Crystal  Space group  Case  Functional  Remark  Result  measured
Al₃N₄Y  Pm3̄m  -  DFT (LDA)  -  theoretical Eg (direct) 1.249 eV  -
YSc2Al2N5  R3m  -  MACE-MPA-0 (machine-learned potential)  -  mean atomic volume 10.9 A^3/atom  -
zinc-blende indium arsenide  F4̄3m  +1.5% [111] uniaxial strain  DFT-PBE  -  theoretical band gap 0.00 eV  unstrained InAs (cubic, F-43m): band gap 0.36 eV (300 K)
3C-SiC  F-43m  +2% biaxial strain in the (001) plane, other dimensions held  DFT-PBEsol  -  theoretical Eg (direct) 4.375 eV  unstrained SiC (3C, F-43m): smallest direct gap 6.0 eV (298 K)
AlAs₃Ni₄  P6̄m2  -0.5% [0001] uniaxial strain  DFT-PBEsol  -  N(E) within ~0.2 eV of EF 0.544 states/eV per atom; elastic strain energy 0.203 meV atom⁻¹; applied uniaxial stress (σ > 0 for tension) -0.854 GPa  -
CuO (cupric oxide)  P4₂/mmc  +2.4% isotropic strain within the (001) plane  SevenNet-l3i5 (machine-learned potential)  -  mean atomic volume 11.5 A^3/atom  unstrained CuO (C2/c): volume 10.13 Å³/atom (diffraction)
CdIMgP  P3m1  -1% isotropic strain within the (0001) plane  PBEsol+D3(BJ)  -  mean atomic volume 28.0 A^3/atom  -
Co₉In₂Y  P4/mbm  -  DFT-PBE  -  largest atomic spin magnetic moment 1.500 μB  -
Ba₂SnO₄ (barium orthostannate)  I4/mmm  -  rigid-ion Morse (force field)  -  isotropic shear modulus μ (Hill approximation) 48.70 GPa; aggregate Young's modulus Y (VRH) 125.8 GPa; elastic stiffness constant C11 188.1 GPa; elastic stiffness constant C12 61.75 GPa; elastic stiffness constant C13 56.29 GPa; elastic stiffness constant C33 181.9 GPa  -
B₃Co₇Y₂  P6/mmm  -  DFT-PBE  -  mean atomic volume 11.6 A^3/atom  -
As₃O₈Y  Cm  -  MACE-MPA-0 (machine-learned potential)  without LO-TO splitting  top zone-centre optical mode 715 cm⁻¹  -
Ge3PbC4  P3m1  -  GFN1-xTB (tight binding)  doubtful: it relaxed to a cell whose proportions differ from the given one's by over 8%  N(E) within ~0.2 eV of EF 0.512 states/eV per atom  -
MgS (magnesium sulfide)  P6₃mc  -  PET-MAD-S 1.6 (machine-learned potential)  -  mean atomic volume 22.7 A^3/atom  MgS (Fm-3m): volume 17.61 Å³/atom (diffraction)
BiGePd₆  R3̄m  +3% biaxial strain in (0001), no Poisson relaxation  DFT-PBE  -  N(E) within ~0.2 eV of EF 0.613 states/eV per atom; elastic strain energy 24.01 meV atom⁻¹; average in-plane stress (σxx + σyy)/2 (tensile > 0) 7.297 GPa  -
AlB₄Sb₅  R3m  -  PET-MAD-S 1.6 (machine-learned potential)  -  mean atomic volume 20.0 A^3/atom  -
ordered GaSe₀.₂₅S₀.₇₅  -  2D sheet, εyy = +1.6%, other strain components zero, y in-plane and ⊥ shortest lattice vector  DFT-PBEsol  doubtful  hole effective mass (harmonic mean over directions) 2.527 m_0  -
Au (gold)  Fm3̄m  -  DFT-PBE  -  N(E) within ~0.2 eV of EF 0.293 states/eV per atom; average Fermi velocity 13.21 10⁵ m/s; isotropic shear modulus μ (Hill approximation) 18.97 GPa; aggregate Young's modulus Y (VRH) 54.48 GPa; elastic stiffness constant C11 156.2 GPa; elastic stiffness constant C12 134.0 GPa  shear modulus 27 GPa (fcc), Young's modulus 78 GPa (293 K), C11 190 GPa, C12 157 GPa (fcc, single crystal, 298 K)
SSeW  P3̄m1  +2.4% [11̄00] uniaxial strain  r2SCAN+rVV10  -  theoretical band gap 0.79 eV  SSeW (P3m1): optical gap 1.9 eV (film, 1 layer, 0 K, photoluminescence)
BiCl₄Li  C2/m  -  PBE+D3(BJ)  -  formation energy -1.35 eV per atom  -
simple cubic silicon  -  -  DFT-PBE  -  highest Γ-point phonon frequency of the simulation cell 247.1 cm⁻¹  -
Mo4SeTe7  Pm  -  MACE-MPA-0 (machine-learned potential)  doubtful: it includes the strain energy of another functional's geometry  formation energy -0.28 eV per atom  -
delta-vanadium nitride  -  -  DFT-PBEsol  doubtful: two programs disagree under PBEsol  Debye characteristic temperature from elastic data 849.9 K  Debye temperature 527 K (NaCl type, 298 K, diffraction, X-ray Debye-Waller factors)
2H-cuprous aluminate  -  at 10 GPa  SevenNet-0 (machine-learned potential)  -  mean atomic volume 9.6 A^3/atom  CuAlO2 (P63/mmc) at ambient pressure: volume 9.99 Å³/atom (diffraction)
Cl₂Se₃  P2₁/c  +2.4% [100] uniaxial strain  PBE+D3(BJ)  doubtful  hole effective mass (harmonic mean over directions) 1.224 m_0  -